First-principles data

SZr (P4/nmm), under biaxial strain of +1.6% in the (110) plane, other dimensions fixed by HSE12s -> calculated E_gap 0.00 eV; vs expt.: unstrained SZr (NaCl type, Fm-3m): band gap 0 eV (a metal, no gap)
Pd5Ti3 (P4/mmm), under biaxial strain of +0.8% in the (110) plane by r²SCAN+D3(BJ)-ATM -> electronic DOS in a window of about ±0.2 eV centered on the Fermi energy 0.637 states/eV per atom
BBrMg2N2 (C2/c), pressure: 2 GPa by LAK -> cell volume per atom 15.2 Å³ per atom
Au2Bi2CsKRb2 (Pm) by r2SCAN -> max. Γ phonon freq. (computed cell) 148.6 1/cm, mixing energy relative to CsK3Au2Bi2 and CsRb3Au2Bi2 in the Pm structure -0.976 meV/atom
Ca6O2Se3 (C2/m), under biaxial strain of +0.5% in the (001) plane by r²SCANh -> calculated direct gap E_g,dir 1.128 eV, elastic strain energy 0.434 meV/atom, mean in-plane stress σ_∥ (positive = tensile) 0.608 GPa
InPS4 (I222) by vdW-DF-C09 -> cell volume per atom 24.3 Å³ per atom; vs expt.: InPS4 (I-4): volume 23.87 Å³/atom (diffraction)
CaNiGeH (P4/nmm) by BEEF-vdW -> formation energy from the elements -0.51 eV per atom
BiIMgS2 (C2/m) by r2SCAN -> calculated direct gap E_g,dir 2.161 eV